Computed values

Hf2ZrWN4 (space group Pmm2) | DFT-PBEsol | E_form -1.44 eV per atom
ZrCu2Zn (space group Fm-3m) | PET-MAD-S 1.6 (machine-learned potential) | mean atomic volume 14.6 Å³ per atom [experiment: volume 14.75 Å³/atom (diffraction)]
Ru3CoNi2 (space group Pmmm) | PET-OMat-S (machine-learned potential) | softest optical mode frequency at q = 0 (negative if unstable) 102.9 cm-1
KSrRhH6 (space group F-43m) | RS-DDH | calculated VBM–CBM gap 5.42 eV
SrSbO3 (space group R-3) | DFT-PBEsol (remark: doubtful: the cell is unstable against strain in DFT) | stiffness matrix element C11 216.8 GPa | stiffness matrix element C12 120.8 GPa | stiffness matrix element C13 83.37 GPa | stiffness matrix element C33 181.4 GPa | stiffness matrix element C44 -1.36 GPa
SnWSe2Te2 (space group P3m1) | DFT-HSE06 | calculated VBM–CBM gap 0.00 eV
silicon dioxide (SiO2) (space group C222_1) | Vashishta (force field) | mean atomic volume 14.4 Å³ per atom [experiment: volume 15.08 Å³/atom (diffraction)]
Zr2TiS2Se4 (space group P3m1) | revTPSS (remark: doubtful: it includes the strain energy of another functional's geometry) | E_form -1.36 eV per atom